According to PBE, Zr<sub>3</sub>PbO<sub>8</sub> (Cmmm) (remark: doubtful: it includes the strain energy of another functional's geometry) has a formation energy of -2.73 eV/atom.
According to HSE06@PBE, MgGaInO<sub>4</sub> (R3m) has a calculated widest gap near the Fermi level of 3.376 eV and a calculated gap between filled and empty levels of 3.376 eV.
According to PBE+D3(BJ), a two-dimensional crystal of ordered Hf<sub>0.5</sub>Zr<sub>0.25</sub>Ti<sub>0.25</sub>S<sub>2</sub> (C2/m) (layer count 2) has a cleavage energy of 0.45 J/m2.
According to PBE+D3(BJ), InGaSSe (R3m) has a lowest optical phonon at the zone centre (negative if imaginary) of 49.71 cm⁻¹.
At the PBEsol level, scandium diboride (ScB<sub>2</sub>) (Cmmm) shows a calculated band gap of 0.00 eV. In the lab, ScB2 (phase not stated) shows a band gap of 0 eV (metallic, no gap).
At the rev-vdW-DF2 level, neutral antisite W on the Mo sublattice in ordered W<sub>0.5</sub>Mo<sub>0.5</sub>O<sub>3</sub> (Amm2) (vs. pure elements, 32 atoms/cell) shows a formation energy of -0.59 eV.
At the AM05 level, the face-centered cubic palladium(110) surface (4.2 Å thick) shows a work function of 4.61 eV. Experiment gives it a work function of 5.2 eV (single crystal, (110) face, photoemission).
At the PBE+D3(BJ) level, a (101)-oriented surface of bismuth oxysulfide (Bi<sub>2</sub>O<sub>2</sub>S) (I4/mmm) (3.6 Å thick) (remark: doubtful: it includes the strain energy of another functional's geometry) shows a surface energy of 0.56 J/m2.
At the vdW-DF-C09 level, neutral antisite Ni on the Al sublattice in AlCuNi (P3m1) (supercell of 27 atoms) (remark: doubtful: the average over energy may be far from the value at the Fermi level itself, and can even change the other way) shows a density of states within about 0.4 eV of the Fermi level of 0.618 states/eV per atom.
At the PBE level, the WTaN<sub>2</sub>(11-20) surface (P-6m2) (8.7 Å thick) shows a work function of 4.46 eV.
At the PW91 level, the rutile titanium dioxide(100) surface (4.6 Å thick) shows an ionization potential of 8.06 eV. In experiments on TiO2 (P42/mnm), the ionisation energy is 8 eV ((110) face).
According to SCAN, a two-dimensional crystal of BiSbTe<sub>3</sub> (P2/m) (layer count 2) has an ionization potential of 4.90 eV.
At the PBE level, Ga<sub>3</sub>In<sub>3</sub>PAs<sub>5</sub> (P3m1) shows a lattice constant a of 4.182 Å and a lattice constant c of 20.73 Å.
At the PBE level, the Y<sub>2</sub>ClF(11-20) surface (R3m) (3.7 Å thick) shows a mean distance to the nearest neighbour of 2.420 Å, a distance between the film's outermost nuclei of 3.301 Å and a shortest distance between two atoms of 2.156 Å.
At the PBE level, the (11-20) surface of CdHgSTe (P3m1) (6.7 Å film) shows an electron affinity of 4.27 eV.
At the LDA level, the (110) surface of zinc-blende CdS (F-43m) (12.6 Å film) shows a surface energy of 0.60 J/m2.
At the PBEsol level, a two-dimensional crystal of MoSSe (remark: doubtful) shows an ionization potential of 5.32 eV.
At the LDA level, Si substituting for As (next to 1 B) in AlBAs2 (R3m) (1 in 14) shows a calculated gap between filled and empty levels of 0.000 eV.
According to r²SCAN+D3(BJ), Sb substituting for S (next to 3 Hf) in HfZrS4 (P-3m1) (1 in 16) has a substitution energy of 3.59 eV.
At the SCAN level, ordered ScAl<sub>0.5</sub>Ga<sub>0.5</sub>O<sub>3</sub> (Cm) (remark: doubtful) shows a hole mass (harmonic mean over directions) of 2.761 m_e.
At the PBEsol level, the rock-salt tantalum carbide(110) surface (11.0 Å thick) shows a work function of 4.18 eV. Experiment gives TaC (Fm-3m) a work function of 3.8 eV.
According to AM05, Fe3NiSb7As (Pm) (remark: doubtful: it includes the strain energy of another functional's geometry) has an energy of mixing from Fe3NiSb8 and Fe3NiAs8 in the P2/m structure of 20.20 meV/atom.
According to rev-vdW-DF2, a two-dimensional crystal of alpha-germanium selenide (layer count 3) has an ionization potential of 4.71 eV. When GeSe (orthorhombic (GeS-type, Pnma)) is measured, the ionisation energy is 5.47 eV (photoemission).
At the PBE level, a sheet of Zr4S4TeSe3 shows an electron affinity of 5.07 eV.